DFT results

| Formula | Space group | Case | Functional | Remark | Result | experiment |
|---|---|---|---|---|---|---|
| LuBiO3 | R3c | - | full matrix elements in PBEsol, on HSE06's bands | not converged | μn computed using full matrix elements 21 cm² V⁻¹ s⁻¹ | - |
| CdZn4Se5 | I-4 | temperature: 300 | r2SCAN+rVV10 | - | κL along c at 300 K (r2SCAN-BTE) 8.15 W m⁻¹ K⁻¹ | - |
| Te2SeO7 | Pmn21 | (120) surface | r2SCAN+rVV10 | - | surface energy γ 0.44 J/m^2 | - |
| NaInSnSe4 | I-4 | - | HSE06 | - | ΔEf -0.71 eV per atom | - |
| YCu4Be | P-6m2 | - | r²SCAN | - | resistivity ρ at 300 K 16.1 μΩ·cm | - |
| pilsenite (Bi4Te3) | R-3m | - | LDA | - | cell volume per atom 32.9 Å3/atom | volume = 34.22 Å³/atom (diffraction) |
| CaMg2N2 | P-3m1 | gap: HSE06, wavelength: 405, thickness: 500 | r2SCAN with independent particles and HSE06's gap, at 405 nm | - | sub-direct-gap refractive index n(405 nm) 2.49; birefringence at 405 nm (if below the direct band gap) 0.133 | - |
| Sc2Zr3Ge4 | P2_1/c | - | r2SCAN, with independent particles | - | Im(ñ) of the film at 365 nm 2.22; Re(ñ) of the film at 365 nm 2.86 | - |